crystal  symmetry  case  measured  method  remark  result
hcp Hf  #194  -  density 13.36 g/cm³ (298 K, theoretical (fully dense)), a = 3.195, c = 5.051 Å (hcp)  PBEsol  -  density 13.76 g/cm³; mean distance to the nearest neighbour 3.092 Å; lattice constant a 3.156 Å; lattice constant c 4.995 Å; mean distance from the Hf site to its 12 nearest neighbours 3.124 Å
orthorhombic AlB3N4  #44  external pressure of 4 GPa  -  r²SCAN  -  calculated smallest direct gap 3.214 eV
trigonal Ge2Si3Sn  #156  +1.5% [1-100] uniaxial strain  -  PET-MAD-S 1.6 (machine-learned potential)  -  volume 23 Å³ per atom
defect stannite In2Se4Zn  #121  -  In2Se4Zn (I-42m): band gap 2.0 eV (film, 295 K, optical absorption)  HSE06@PBE  -  calculated smallest direct gap 1.563 eV
trigonal AlIn2N3  #156  -  -  PBE  -  volume 14 Å³ per atom
trigonal S7SeSn3V  #156  (0001) in-plane biaxial strain of -2%  -  r²SCAN  -  magnetic moment 0.1 μB per atom
tetragonal Ag2Cu4Ni  #107  -  -  EAM (force field)  doubtful: it relaxed to a cell whose proportions differ from the given one's by over 8%  volume 14 Å³ per atom
Ti5NbN6  P-3m1  +1.5% uniaxial strain along [1-100]  -  r²SCAN  -  density of states within about 0.4 eV of the Fermi level 0.434 states/eV per atom; energy relative to the unstrained cell 2.801 meV/atom; uniaxial stress, positive in tension 6.200 GPa
rhombohedral Ge3N8Zr3  #146  -  -  HSE06@PBE  -  calculated smallest direct gap 3.297 eV
ScGe2TaO6  Fm-3m  -  -  LDA  -  electron effective mass 0.28 electron masses
orthorhombic HfO4Sn  #65  -  -  PBEsol  -  density 8.085 g/cm³; mean distance to the nearest neighbour 2.075 Å; lattice constant a 6.780 Å; lattice constant b 6.835 Å; lattice constant c 3.202 Å; mean distance from the Hf site to its 6 nearest neighbours 2.079 Å
hexagonal ordered In0.5Ga0.5Se  #186  (0001) in-plane biaxial strain of -1.5%  -  PBE+D3(BJ)  -  lowest optical phonon at the zone centre (negative if imaginary) 18.07 cm⁻¹
Cs2TaNbO6  Pmm2  -3.6% biaxial strain in the (001) plane, other dimensions held  -  r²SCAN  doubtful  electron effective mass 0.56 electron masses
monoclinic Co5Pd3Si8  #8  +3% [100] uniaxial strain  -  PBE  -  longest distance from Si to its first shell of neighbours 2.696 Å; mean transverse strain -1.030 %
orthorhombic NbO8TiV2  #65  (100) in-plane biaxial strain of +1.2%  -  r²SCAN  -  lattice constant a 6.497 Å; lattice constant b 6.626 Å; lattice constant c 5.990 Å; density 4.774 g/cm³; mean distance to the nearest neighbour 1.962 Å; shortest distance from Ti to its first shell of neighbours 1.953 Å
cubic ordered In0.75Ga0.25P  #217  -  -  PET-OMat-S (machine-learned potential)  -  volume 20 Å³ per atom
cubic ordered NaBr0.25Cl0.75  #221  (001) in-plane biaxial strain of +1.5%  -  r2SCAN+D3(BJ)  -  calculated smallest direct gap 5.703 eV
ScInGa2O6  R3  -  -  SevenNet-0 (machine-learned potential)  without LO-TO splitting  highest zone-center phonon 624 cm⁻¹
orthorhombic ordered InTe0.5S0.5  #69  (100) in-plane biaxial strain of -1%  -  r²SCAN  -  energy relative to the unstrained cell 0.899 meV/atom; mean in-plane stress, positive in tension -0.453 GPa
monoclinic ordered SnS1.25Se0.75  #6  Pm ordered phase, 54% dissimilar pairs  -  MACE-MPA-0+D3(BJ) (machine-learned potential)  -  volume 23 Å³ per atom
Au5Ag6Sn3  P3m1  -  -  PBEsol  -  calculated band gap 0.0 eV
Cu3Au-type InPt3  -  -  -  PET-OMat-S (machine-learned potential)  -  formation energy -0.4 eV per atom
trigonal HfN3NbTi  #156  (0001) in-plane biaxial strain of -1.6%  -  PBEsol  -  density of states within about 0.2 eV of the Fermi level 0.393 states/eV per atom; energy relative to the unstrained cell 7.815 meV/atom; mean in-plane stress, positive in tension -7.430 GPa
orthorhombic CoNaO4V  #63  -  -  PBE+U  -  volume 12 Å³ per atom